* MgSeTe3Zn3 [Pmm2, orthorhombic]: PBEsol calculated width of the largest electronic gap close to E_F 1.292 eV, calculated energy gap between occupied and unoccupied states 1.292 eV
* CsKS [P4/nmm, tetragonal]: r2SCAN+D3(BJ)-ATM calculated width of the largest electronic gap close to E_F 2.965 eV, calculated energy gap between occupied and unoccupied states 2.965 eV
* MgPb3Sn2Te6 [P-1], neutral Te vacancy (next to 2 Mg, 3 Pb and 1 Sn), 36-atom cell: r2SCANh calculated width of the largest electronic gap close to E_F 1.219 eV, calculated energy gap between occupied and unoccupied states 1.219 eV
* BeGeNa2Se4 [I-4, tetragonal], neutral Na vacancy (VNa) (site 2 of 2), simulation box of 32 atoms: r2SCAN+rVV10 calculated width of the largest electronic gap close to E_F 2.256 eV, calculated energy gap between occupied and unoccupied states 0.000 eV
* BiS4ScTl2 [P2/m, monoclinic], substitutional Cl impurity at the S site (ClS) (6-fold site), substitution level 1/16: HSE06 calculated width of the largest electronic gap close to E_F 1.152 eV, calculated energy gap between occupied and unoccupied states 0.000 eV
* Pb3S4Sn [Pmn2_1, orthorhombic], neutral antisite Sn on the Pb sublattice (SnPb) (site 1 of 2), simulation box of 32 atoms: DD-r2SCANH calculated width of the largest electronic gap close to E_F 1.346 eV, calculated energy gap between occupied and unoccupied states 1.346 eV
* Li2NbO3 [C2/m, monoclinic], substitutional In impurity at the Nb site (InNb), substitution level 1/6: optB88-vdW calculated width of the largest electronic gap close to E_F 2.057 eV, calculated energy gap between occupied and unoccupied states 0.647 eV
* Hg2Zn2STe3 [Cm], Cd substituting for Zn (next to 4 Te), 1 in 8: HSE06 calculated width of the largest electronic gap close to E_F 0.601 eV, calculated energy gap between occupied and unoccupied states 0.601 eV
* B2MnO6Ti [R-3, rhombohedral]: HSEsol calculated width of the largest electronic gap close to E_F 3.039 eV, calculated energy gap between occupied and unoccupied states 3.039 eV, largest on-site spin moment 4.464 Bohr magnetons
* K3Na3Pt3SbTe5 [P1, triclinic], well-separated dopants: r²SCAN (remark: doubtful) calculated width of the largest electronic gap close to E_F 0.558 eV
* Cs2KRhCl6 [Fm-3m]: PBEsol calculated width of the largest electronic gap close to E_F 1.650 eV, calculated energy gap between occupied and unoccupied states 1.650 eV
* LiO6RuSc2 [P2_1/c, monoclinic], substitutional Ti impurity at the Sc site (TiSc), substitution level 1/8: HSEsol (remark: not the ground state; doubtful) calculated width of the largest electronic gap close to E_F 1.101 eV
* Cd5Se5TeZn [P3, trigonal]: DD-r2SCANH calculated width of the largest electronic gap close to E_F 1.933 eV, calculated energy gap between occupied and unoccupied states 1.933 eV
* ordered CdS0.4Te0.6 [Imm2, orthorhombic]: r2SCAN0 calculated width of the largest electronic gap close to E_F 2.080 eV, calculated energy gap between occupied and unoccupied states 2.080 eV
* Cs4HCl2Br [P2/m], neutral Cs vacancy (next to 2 Br, 3 Cl and 1 H), 32-atom cell: r²SCAN calculated width of the largest electronic gap close to E_F 3.897 eV, calculated energy gap between occupied and unoccupied states 0.000 eV
* scheelite-type LuO4V, substitutional Cu impurity at the vanadium site (Cu_V), substitution level 1/4: HISS (remark: doubtful) calculated width of the largest electronic gap close to E_F 1.102 eV; vs measured: undoped LuO4V (I41/amd): band gap 3.8 eV (single crystal)
* Sr2Mn2O5 [Pbam]: HSE06 (remark: not the ground state) calculated width of the largest electronic gap close to E_F 1.662 eV, calculated energy gap between occupied and unoccupied states 1.662 eV, largest on-site spin moment 3.395 Bohr magnetons; vs measured: ordered moment 3.44 μB (for Mn, 20 K, neutron powder diffraction)
* Al4Ga4NP7 [P1, triclinic], substitutional Hg impurity at the Ga site (HgGa) (site 3 of 4), substitution level 1/8: PBEsol (remark: doubtful: it relaxed to a cell whose proportions differ from the given one's by over 8%) calculated width of the largest electronic gap close to E_F 0.814 eV, calculated energy gap between occupied and unoccupied states 0.000 eV
* Cu2As2ClF9 [P1], close pair: LDA (remark: not the ground state) calculated width of the largest electronic gap close to E_F 2.858 eV, calculated energy gap between occupied and unoccupied states 0.000 eV
* SrLa2ZrO6 [R3], N substituting for O (next to 1 Zr), 16.7% N: PBE0 (remark: doubtful) calculated width of the largest electronic gap close to E_F 2.762 eV
* ordered In0.625Ga0.375Se [Pm, monoclinic]: HSE06+D3(BJ) calculated width of the largest electronic gap close to E_F 1.211 eV, calculated energy gap between occupied and unoccupied states 1.211 eV
* GaAl2As2Sb [Imm2]: MS-B86bl calculated width of the largest electronic gap close to E_F 1.230 eV, calculated energy gap between occupied and unoccupied states 1.230 eV
* Ag2ZnSnS4 [I-42m], Ti substituting for Sn, 1 in 4: HSE06 calculated width of the largest electronic gap close to E_F 1.733 eV, calculated energy gap between occupied and unoccupied states 1.733 eV
* HgZn2S2Te [P3m1]: HSE06 calculated width of the largest electronic gap close to E_F 0.743 eV, calculated energy gap between occupied and unoccupied states 0.743 eV